Simulation summary

Crystal  Space group  Case  Theory  Remark  Result  experimental value
Ca₂BO₃F  R-3c  -  HSE06+BSE  -  binding energy of the lowest direct exciton 1.552 eV; refractive index at 589 nm with excitons 1.453  -
MnBSi  P2₁/m  -  optPBE-vdW  -  density of states within about 0.2 eV of the Fermi level 0.202 states/eV per atom  -
AuSnSb  P4222  -  HSE06  -  calculated band gap 0.00 eV  -
ScGeNO₂  Imma  -  PBEsol0  -  calculated smallest direct gap 3.202 eV; median energy of the optical transitions 8.648 eV  -
TaPtSe₃Te  Cm  -  r2SCAN+D3(BJ)  -  density of states within about 0.2 eV of the Fermi level 0.553 states/eV per atom  -
Li₂PbSnS₂Se₂  P2  -  PBEsol  -  volume 23.1 Å³/atom  -
EuZnSbF  P4/nmm  -  PBEsol  -  volume 20.3 Å³/atom  -
Pt₅CuP  P4/mmm  -2.4% uniaxial deformation along [100]  LDA  -  density of states within about 0.2 eV of the Fermi level 0.736 states/eV per atom; energy relative to the unstrained cell 4.009 meV/atom; uniaxial stress, positive in tension -3.610 GPa  -
CaPbC2O6  R-3  -  SCAN  -  onset of strong absorption (10 per μm) 4.714 eV; reflectance at 589 nm 9.343 %; refractive index at 589 nm 1.881; extinction coefficient at 589 nm 0.000; refractive index at 193 nm 2.034; extinction coefficient at 193 nm 0.857  -
VTeS  P2/m  magnetic ordering: ferromagnetic  rVV10  -  magnetic moment 0.22 μB/atom  -
MoGe₂  P6₂22  -  LAK  -  volume 15.5 Å³/atom  MoGe2 (Pnma): volume = 15.65 Å³/atom (diffraction)
L10 PtMn  -  +2.25% uniaxial deformation along [100]  PBEsol  -  density 14.77 g/cm³; mean distance to the nearest neighbour 2.680 Å; shortest distance from Pt to its first shell of neighbours 2.680 Å; longest distance from Pt to its first shell of neighbours 2.804 Å; mean transverse strain -0.539 %  -
Pb₂CdO₂I₂  C2/m  -  r2SCAN+rVV10  -  lattice constant a 12.54 Å; lattice constant b 4.020 Å; lattice constant c 8.349 Å; density 7.592 g/cm³; mean distance to the nearest neighbour 2.462 Å; β of the conventional cell 122.3 °  -
LiSr₂AgO₄  P4/mmm  -  r²SCAN  -  calculated smallest direct gap 1.080 eV  -
Nb₁₀Mo  C2/m  at a pressure of 2 GPa  PBEsol  -  density of states within about 0.4 eV of the Fermi level 1.259 states/eV per atom  -
VTiAs₂  Pmc2₁  -  HSE06  -  density of states within about 0.2 eV of the Fermi level 0.442 states/eV per atom  -
TaCu₃  Fm-3m  -  EAM (force field)  -  volume 13.2 Å³/atom  -
GaAl₄N₅  I4/m  -4.5% uniaxial deformation along [100]  PBEsol  -  volume 8.3 Å³/atom  -
RbPbBi  P6₃mc  ε_biax = +3% in the (11-20) plane, all other strains zero  N12  doubtful: the gap is so narrow that the bands may be crossed or inverted  calculated band gap 0.05 eV  -
NbAu₄  I4/mmm  -  HSE06  -  density of states within about 0.2 eV of the Fermi level 0.379 states/eV per atom  -
LiNbIrAl  P4/nmm  -  r²SCAN  -  density of states within about 0.4 eV of the Fermi level 0.518 states/eV per atom; energy relative to the F-43m order 457.4 meV/atom  -
ZrGeO₄  I4₁/a  -1.5% equibiaxial strain in (001)  r²SCAN  doubtful  hole mass (harmonic mean over directions) 1.505 m_e  -
TaSn₂PtTe₈  P3m1  -  rev-vdW-DF2  -  formation energy -0.18 eV/atom  -
Mn₂Ni₃  I4/mmm  -  MACE-MPA-0 (machine-learned potential)  not the ground state; doubtful: it relaxed to a cell whose proportions differ from the given one's by over 8%; without LO-TO splitting  highest zone-center phonon 236 cm-1  -